{"formula": "ordered InP0.5As0.5", "sg": "R-3m", "xc": "AM05", "remark": "doubtful: the gap is so narrow that the bands may be crossed or inverted", "computed smallest direct gap [eV]": 0.111}
{"formula": "post-perovskite MgGeO3", "sg": "Cmcm", "case": "+2.25% uniaxial strain along [010], other dimensions held", "xc": "HSE06 hybrid DFT", "computed smallest direct gap [eV]": 4.551, "measured": "unstrained MgGeO3 (Pbca): optical gap 5.68 eV (polycrystal, 295 K, diffuse reflectance)"}
{"formula": "Zn3Al2S5Se", "sg": "R3", "xc": "r2SCAN meta-GGA", "computed smallest direct gap [eV]": 2.942}
{"formula": "GaB2NAs2", "sg": "P3m1", "xc": "DFT-LDA", "remark": "doubtful: the gap is so narrow that the bands may be crossed or inverted", "computed smallest direct gap [eV]": 0.128}
{"formula": "LaAgOS", "sg": "P4/nmm", "xc": "HSE06 hybrid DFT", "computed smallest direct gap [eV]": 2.355}
{"formula": "cubic MgO2", "case": "-3% isotropic strain within the (001) plane", "xc": "HSE06 hybrid DFT", "computed smallest direct gap [eV]": 6.774, "energy relative to the unstrained cell [meV/atom]": 17.01, "mean in-plane stress, positive in tension [GPa]": -10.14, "measured": "MgO2 (Pa-3): optical gap 4.41 eV (nanostructure, UV-Vis absorption)"}
{"formula": "monoclinic CaGe2O5", "case": "[010] axis strained uniaxially by -3%", "xc": "r2SCAN meta-GGA", "computed smallest direct gap [eV]": 3.623}
{"formula": "CaSiF6", "sg": "Fm-3m", "xc": "vdW-DF-cx", "computed smallest direct gap [eV]": 7.417}
{"formula": "ordered In0.5Ga0.5BiS", "sg": "Cm", "case": "shear strain of +1.12% between the [001] and [010] directions", "xc": "HSEsol+SOC", "computed smallest direct gap [eV]": 0.429}
{"formula": "ordered Ba0.5Ca0.5Ga2O4", "sg": "Imm2", "case": "at 10 GPa", "xc": "HISS", "computed smallest direct gap [eV]": 6.132}
{"formula": "BaSr7Si16", "sg": "Pm", "xc": "r2SCAN meta-GGA", "computed smallest direct gap [eV]": 0.980}
{"formula": "WSTe", "sg": "R3m", "case": "+2% biaxial strain in the (0001) plane", "xc": "HSE06+D3(BJ)", "computed smallest direct gap [eV]": 1.756}